cubic CdNi₂O₄ [Fd-3m, cubic] by r2SCAN meta-GGA => net magnetization 0.29 μB/atom
rhombohedral KNO₃ [R3m, rhombohedral], sodium incorporated on the potassium sublattice (Na_{K}), 1 out of 7 by r2SCAN meta-GGA => a-axis length 5.391 Å, unit cell dimension c 8.622 Å, average of the 9 shortest interatomic distances from the doping site 2.674 Å, atomic volume change ΔΩ/Ω0 -3.021 %
rhombohedral LiBiPb₂O₆ [R3, rhombohedral], tantalum incorporated on the lead sublattice (Ta_{Pb}) (site 2 of 2), 1 out of 6 by GGA-PBEsol (remark: doubtful) => substitutional energy -6.67 eV
Hf3Zr2N5 [Immm], neutral N vacancy (site 2 of 3), 30-atom cell, from the pure elements by PET-OMAD-S (machine-learned potential) => energy of formation 3.30 eV
rhombohedral ZnCl₂ [R-3m, rhombohedral] by PET-OMat-S+D3(BJ) (machine-learned potential) => cell volume per atom 21.3 Å³ per atom; vs experiment: ZnCl2 (P21/c): volume = 25.10 Å³/atom (diffraction)
triclinic Na₆LiAgS₄ [P-1, triclinic], neutral sodium-site vacancy (V_{Na}) (4-fold site), 24-atom supercell, referenced to the pure elements by MACE-MPA-0 (machine-learned potential) => energy of formation 2.26 eV
monoclinic SbPO₄ [P2₁/m, monoclinic] by PBE+D3(BJ) => cell volume per atom 13.5 Å³ per atom
triclinic HfTaW₂O₈ [P-1, triclinic] by GGA-PBEsol (remark: doubtful: the cell and its end members may not have kept one structure) => mixing enthalpy with respect to C2/m HfW₃O₈ and C2/m HfTa₃O₈ 2.869 meV per atom
HfSeTe, As substituting for Te in a sheet, 14.3% As by GGA-PBEsol => D(E) averaged from about 0.4 eV below to about 0.4 eV above EF 0.200 states/eV per atom
TiNbC2 [R-3m], neutral Nb vacancy, 28-atom cell by GGA-PBE => D(E) averaged from about 0.4 eV below to about 0.4 eV above EF 0.281 states/eV per atom
monoclinic In₅GaSe₅S [Cm, monoclinic] by PBE+D3(BJ) => CBM effective mass 0.09 m_e
TiS2 [P63/mmc], sheet, 4 layers by HSE06 hybrid DFT => electron affinity 5.83 eV
ordered Ti₀.₅Zr₀.₅, slab model of the (100) surface, t_film ≈ 8 Å, surface ∥ parent {11-20}_hex by WC => D(E) averaged from about 0.2 eV below to about 0.2 eV above EF 1.313 states/eV per atom
AlB2-type TiB2 [P6/mmm], neutral B vacancy, 24-atom cell by r2SCAN meta-GGA => D(E) averaged from about 0.4 eV below to about 0.4 eV above EF 0.248 states/eV per atom
cubic MoAl₁₂ [Im-3, cubic] by DFT-LDA => D(E) averaged from about 0.4 eV below to about 0.4 eV above EF 0.323 states/eV per atom
hexagonal TaPbSe₂ [P-6m2, hexagonal], (11-20) face, slab thickness = 5.1 Å by PW91 => calculated band gap 0.00 eV; vs experiment: bulk TaPbSe2 (P-6m2): band gap = 0 eV (a metal, no gap)
monoclinic GaBAl₂N₂P₂ [Pm, monoclinic] by GGA-PBEsol (remark: doubtful) => mean high-frequency relative permittivity 9.194, directionally averaged long-wavelength refractive index 3.032
rhombohedral CoNi [R-3m, rhombohedral], (10-10) face, slab thickness = 3.5 Å by GGA-PBEsol => net magnetization 1.24 μB/atom
HfTiV2O8 [Pm], Cl substituting for O (site 6 of 8), 6.25% Cl by GGA-PBEsol => D(E) averaged from about 0.4 eV below to about 0.4 eV above EF 0.275 states/eV per atom, degree of spin polarisation around EF 93.67 %, M_tot per cell 4.998 Bohr magnetons, maximum local spin moment 1.540 Bohr magnetons
tetragonal Li₂ScInO₄ [I-4m2, tetragonal], (1 0 0) face, slab thickness = 10.6 Å by GGA-PBEsol => electron affinity 2.71 eV
tetragonal Pt₅Au₃ [I4/mmm, tetragonal] by PET-OMAD-S (machine-learned potential) => VRH shear modulus G 39.20 GPa, modulus of elasticity (Hill average) 111.3 GPa, maximum phonon frequency at Γ (simulation cell) 189.6 1/cm, ΔH_mix from the Fm-3m end members Pt and Au 60.58 meV per atom, Poisson's ratio (Hill) 0.420, polycrystalline longitudinal elastic wave velocity vl 3.696 km s⁻¹
L12 PtNi3 [Pm-3m], (111) surface, 8.4 Å film by r2SCAN meta-GGA (remark: doubtful: it includes the strain energy of another functional's geometry) => specific surface energy 1.88 J/m^2
MnRh2O4 [Fd-3m], neutral Rh-on-Mn antisite, 28-atom cell by GGA-PBEsol => M_tot per cell 1.998 Bohr magnetons, maximum local spin moment 4.146 Bohr magnetons
cubic Laves phase NbCr₂, neutral niobium-site vacancy (V_{Nb}), Cr-rich environment, 24 atoms per supercell by GGA-PBE => energy of formation 4.15 eV
tetragonal ordered Ge₀.₂Si₀.₈C [I-4, tetragonal], antimony incorporated on the germanium sublattice (Sb_{Ge}), 1 out of 4 by GGA-PBEsol => a-axis length 6.985 Å, unit cell dimension c 4.443 Å, atomic volume change ΔΩ/Ω0 1.196 %
Ga2AlN3 [I-4m2], S substituting for N (next to 4 Ga), 1 in 15 by GGA-PBEsol => a-axis length 3.195 Å, unit cell dimension c 13.55 Å, average of the 4 shortest interatomic distances from the doping site 2.275 Å, atomic volume change ΔΩ/Ω0 4.213 %
monoclinic ordered TiGe₀.₅Si₁.₅ [C2, monoclinic] by GGA-PBE => heat of formation -0.50 eV/atom
orthorhombic HfTa₃Se₃O₅ [Pmm2, orthorhombic] by r2SCAN meta-GGA (remark: doubtful: it includes the strain energy of another functional's geometry) => mixing enthalpy with respect to Pmmm HfTa₃O₈ and Pmmm HfTa₃Se₈ 101.8 meV per atom
trigonal ordered Ge₀.₈₁₂₅Si₀.₁₈₇₅ [P3m1, trigonal] by AM05 => calculated gap between the highest occupied and lowest unoccupied levels 0.053 eV
rhombohedral ordered Hf₀.₅Zr₀.₅NI [R3m, rhombohedral], freestanding sheet, layer count 1 by r2SCAN+rVV10 (remark: doubtful: it includes the strain energy of another functional's geometry) => heat of formation -1.79 eV/atom
Cd5S4Se [Imm2], (100) surface, 6.2 Å film by MACE-MPA-0 (machine-learned potential) => specific surface energy 0.35 J/m^2
hexagonal MgS [P6₃mc, hexagonal], neutral magnesium self-interstitial (Mgᵢ), S-rich environment, 64 atoms per supercell by r2SCAN meta-GGA => energy of formation 7.11 eV